Simulation summary

CsCl-type MnHg was studied in DFT-PBE, where its largest site-resolved magnetic moment equals 3.87 Bohr magnetons, its saturation magnetization equals 0.00 T, its magnitude of the spin polarization at the Fermi level equals 0.0 % and its energy by which FM order is favored over the best competing order equals -102 meV per magnetic atom. When MnHg (Pm-3m) is measured, the ordered moment is 3.9 μB (for Mn, neutron diffraction). Ba₃SrCuO₅ (Cmcm) (compare: mixture) was studied in DFT-PBE, where its V_atom (PBE) equals 19.00 Å³ per atom, its PBE formation energy equals -2.189 eV per atom and its PBE maximum on-site magnetic moment equals 0.00 Bohr magnetons. Within r2SCAN+U, Li2CoFe4O8 (P1) is found to have an average volume per atom of 12 Å³ per atom. Within DFT-r2SCAN, ScC₂O₄Br₃ (C2/m) is found to have a high-frequency dielectric constant ε∞ of 2.90. Within DFT-r2SCAN, CuNiO(PO4) (C2/c) is found to have a heat of formation of -1.5 eV per atom. RbSrPd4Tl2 (P2/m) was studied in DFT-r2SCAN, where its mass density equals 7.88 g/cm^3, its energy relative to the most stable decomposition products equals 53 meV atom⁻¹, its cohesive energy equals 3.23 eV per atom and its density of states at the Fermi level equals 0.40 per eV per atom. Hf₂FeCoAs₂ (P-4m2) was studied in DFT-PBE, where its heat of formation equals -0.6 eV per atom. Within DFT-PBE, FeNiP (Pnma) is found to have a magnetic moment of 0.0 μB per atom. Within DFT-PBE, Fe₃Co₂Si₃ (P6₃/mcm) is found to have a magnetic moment of 0.7 μB per atom. Ruddlesden–Popper SrGd₂Fe₂O₇ (P4₂/mnm) was studied in r2SCAN+U, where its heat of formation equals -2.9 eV per atom. Zr₃N₃IF₃ (P-1) was studied in DFT-HSE06, where its theoretical band gap equals 1.5 eV. Within r2SCAN0, K2NaAlF6 (Fm-3m) is found to have an average volume per atom of 13 Å³ per atom. Experiment gives it a volume of 13.36 Å³/atom (diffraction).